Computed values

- PbB4O7 (Pmn2_1): r²SCAN0 volume 8.4 Å³ per atom; vs observed: volume = 8.58 Å³/atom (293 K, diffraction)
- NaGe3P3 (Pmc2_1): RPBE volume 24.6 Å³ per atom; vs observed: volume = 22.51 Å³/atom (93 K, diffraction)
- CaMgSi (Pnma): r²SCAN+rVV10 volume 22.6 Å³ per atom; vs observed: volume = 22.93 Å³/atom (296 K, diffraction)
- rock-salt NaF (Fm-3m): HSEsol volume 12.0 Å³ per atom; vs observed: volume = 12.49 Å³/atom (341 K, diffraction)
- Nd4InSbS9 (P4_32_12): DFT (r2SCAN) volume 24.4 Å³ per atom; vs observed: volume = 23.53 Å³/atom (293 K, diffraction)
- Y3Sc2Al3O12 (Ia-3d): hybrid DFT (HSE06) volume 11.7 Å³ per atom; vs observed: volume = 11.55 Å³/atom (diffraction)
- brucite Mg(OH)2 (P-3m1): PBE+D3 volume 8.0 Å³ per atom; vs observed: volume = 8.15 Å³/atom (diffraction)
- BaHo2ZnO5 (Pnma): PBE+D3 volume 13.7 Å³ per atom; vs observed: volume = 13.85 Å³/atom (diffraction)
- Ba2V4Te3O18 (C2/c): optB86b-vdW volume 14.9 Å³ per atom; vs observed: volume = 15.09 Å³/atom (293 K, diffraction)
- ZrI3 (Pmmn): PBE0 volume 46.6 Å³ per atom; vs observed: ZrI3 (P63/mcm): volume = 37.78 Å³/atom (diffraction)
- RbBiGeS4 (P2_1/c): optB86b-vdW volume 26.9 Å³ per atom; vs observed: volume = 27.41 Å³/atom (153 K, diffraction)
- Sr3Cu2Sc2O5S2 (I4/mmm): DFT-PBEsol volume 14.9 Å³ per atom; vs observed: volume = 15.42 Å³/atom (diffraction)